{"compound": "B2 AlRu", "space_group": "Pm-3m", "method": "DFT-PBEsol", "density of states within about 0.2 eV of the Fermi energy [states/eV per atom]": 0.782, "G_Hill [GPa]": 114.5, "Hill Young's modulus E_H [GPa]": 292.3, "elastic stiffness constant C11 [GPa]": 336.0, "elastic stiffness constant C12 [GPa]": 158.8, "elastic stiffness constant C44 [GPa]": 135.9, "measured": "shear modulus 106 GPa (polycrystal, experimental column of Table 8), Young's modulus 267 GPa (B2)"}
{"compound": "Hf2MoN3", "space_group": "P-3m1", "method": "DFT-r2SCAN", "density of states within about 0.2 eV of the Fermi energy [states/eV per atom]": 0.469}
{"compound": "Cu3Au-type SnPt3", "system": "under 4 GPa pressure", "method": "LDA (VWN)", "density of states within about 0.2 eV of the Fermi energy [states/eV per atom]": 0.294, "average v_F [10⁵ m/s]": 3.152}
{"compound": "CoNiGe2", "space_group": "Pmn21", "system": "-1% biaxial strain in the (001) plane", "method": "DFT-PBE", "density of states within about 0.2 eV of the Fermi energy [states/eV per atom]": 0.400, "elastic strain energy [meV/atom]": 2.121, "average in-plane stress (tensile positive) [GPa]": -2.431}
{"compound": "SrCaFeNbO6", "space_group": "F-43m", "system": "at 5 GPa", "method": "DFT-PBE", "remark": "doubtful", "density of states within about 0.2 eV of the Fermi energy [states/eV per atom]": 0.383, "near-E_F spin polarization [%]": -100, "highest spin magnetic moment among all atomic sites [μB]": 0.919}
{"compound": "CuCo2Ru3", "space_group": "Pm", "system": "uniaxial strain ∥ [010]: -2%", "method": "DFT-PBE", "density of states within about 0.2 eV of the Fermi energy [states/eV per atom]": 1.290, "near-E_F spin polarization [%]": -20.40, "highest spin magnetic moment among all atomic sites [μB]": 1.368, "elastic strain energy [meV/atom]": 4.579, "uniaxial tensile stress (negative in compression) [GPa]": -6.080}
{"compound": "WMo2Al", "space_group": "Ama2", "system": "-1.2% uniaxial strain along [001]", "method": "DFT-PBEsol", "density of states within about 0.2 eV of the Fermi energy [states/eV per atom]": 0.436, "elastic strain energy [meV/atom]": 2.217, "uniaxial tensile stress (negative in compression) [GPa]": -3.915}
{"compound": "Al2MgCSi", "space_group": "P3m1", "system": "under 3 GPa pressure", "method": "DFT (LDA)", "density of states within about 0.2 eV of the Fermi energy [states/eV per atom]": 0.181}
{"compound": "VTaTi2ZrN5", "space_group": "Imm2", "system": "uniaxial strain ∥ [001]: -4.5%", "method": "DFT-r2SCAN", "density of states within about 0.2 eV of the Fermi energy [states/eV per atom]": 0.401, "near-E_F spin polarization [%]": 6.08, "highest spin magnetic moment among all atomic sites [μB]": 1.801}
{"compound": "Mo3Nb2VS12", "system": "sheet, -3% biaxial strain in its plane", "method": "DFT-PBEsol", "density of states within about 0.2 eV of the Fermi energy [states/eV per atom]": 0.585}
{"compound": "HfZrCN", "space_group": "P3m1", "method": "PBE+SOC", "density of states within about 0.2 eV of the Fermi energy [states/eV per atom]": 0.321, "average v_F [10⁵ m/s]": 5.041}
{"compound": "NiPdGe", "space_group": "P4/nmm", "system": "under biaxial strain of +3% in the (001) plane", "method": "DFT-r2SCAN", "density of states within about 0.2 eV of the Fermi energy [states/eV per atom]": 0.173}